Simulation summary

[PBE] MnTe (#225) (remark: not the ground state): atomic volume = 24.9 Å³/atom [measured: MnTe (P63/mmc): volume 26.62 Å³/atom (diffraction)]